formula, space group, system, theory, remark, WF [eV], experimental value
CoNiSi4, P4/nmm, "(100) surface, 7.5 Å film", PBEsol, -, 5.03, -
tetragonal Mo2Nb2W, I4/mmm, "(101) surface plane, 12.6 Å film", PBE, -, 3.50, -
monoclinic NiPdSi2, P21/m, "(001) surface plane, 11.8 Å film", PBE, -, 4.57, -
rock-salt scandium antimonide, -, "(001) surface plane, 11.8 Å film", PBEsol, -, 4.23, -
tetragonal tungsten disilicide, I4/mmm, "(001) surface plane, 11.8 Å film", PBE, -, 4.51, WSi2 (I4/mmm): work function = 4.62 eV
CoPd2Ni, Pmm2, "(110) surface, 10.6 Å film", r2SCAN, -, 4.91, -
monoclinic PdSi2Ti, P21/m, "(010) surface plane, 7.0 Å film", WC, -, 4.40, -
tetragonal Co2InZr2, P4/mbm, "(100) surface plane, 3.5 Å film", PBEsol, -, 3.32, -
cubic indium, Fm-3m, "(311) surface plane, 9.7 Å film", PBE, -, 3.90, In (phase not stated): work function = 4.12 eV (polycrystal or average over low-index faces)
TaW, -, "(100)-oriented film, about 10 Å thick, with Mo for the outermost Ta", PBEsol, -, 4.11, -
aluminum antimonide, -, "(110)-oriented film, about 8 Å thick, with Bi for the outermost Sb", revPBE, -, 4.36, -
ZrTiSi4, Amm2, "(010) surface, 7.2 Å film", r2SCAN, -, 4.44, -
Ag2In, R3m, "(11-20) surface, 9.1 Å film", LDA, -, 4.36, -
monoclinic CoRuSi2, P21, "(100) surface plane, 9.1 Å film", optB88-vdW, -, 4.47, -
C49 TiSi2, Cmcm, "(001) surface, 3.6 Å film", LDA, -, 4.53, TiSi2 (Fddd): work function = 4 eV
orthorhombic Co3Ir, Cmc21, "(110) surface plane, 13.1 Å film", PBE, -, 4.77, -
rhombohedral Al3Ir, R-3m, "(11-20) surface plane, 4.3 Å film", r2SCAN, -, 4.50, -
monoclinic ReS6W2, Cm, "free-standing 2D crystal, 2 layers", optB88-vdW, -, 4.01, -
tetragonal NiZr2, I4/mcm, "(101) surface plane, 8.0 Å film", PBEsol, -, 3.59, -
orthorhombic tungsten semicarbide, Pbcn, "(010) surface plane, 12.1 Å film", PBEsol, -, 4.43, W2C (phase not stated): work function = 4.58 eV (thermionic emission)
hexagonal Pt2Si3, P63/mmc, "(0001) surface plane, 18.2 Å film", rSCAN, -, 4.41, -
CoFe, Pm-3m, "(110) surface, 9.9 Å film", PBEsol, -, 4.95, -
Co3Al4, C2/m, "(001) surface, 9.0 Å film", PBEsol, -, 4.30, -
C, -, "N substituting for C in a sheet, 1 in 32", PBE+D3(BJ), -, 3.48, -
monoclinic SSe5TiZr2, Cm, "free-standing 2D crystal, 1 layer", LDA, doubtful, 5.59, -
tetragonal IrRu, P4/mmm, "(110) surface plane, 9.5 Å film", r2SCAN, -, 5.26, -
GeSb2SeTe3, -, "I(Se) in a sheet, 1 in 4", PBE, doubtful, 4.71, -
tetragonal AgCu2Ni, P4mm, "(110) surface plane, 3.8 Å film", r2SCAN, -, 4.74, -
Ge2Sb2Te5, Cm, "(010) surface, 9.0 Å film", optB88-vdW, -, 4.71, "Ge2Sb2Te5 (metastable rock salt, Fm-3m): work function = 5.1 eV (film, (111) face, laser photoemission)"
hexagonal niobium diselenide, P63/mmc, "free-standing 2D crystal, 1 layer", LDA, -, 5.78, NbSe2 (P63/mmc): work function = 5.9 eV
NiAs-type PtSb, P63/mmc, "(10-10) surface, 3.7 Å film", PBE, -, 5.03, -
beta-cobalt, -, "(001) surface plane, 19.1 Å film", LDA, -, 5.06, "Co (fcc, Fm-3m): work function = 5 eV"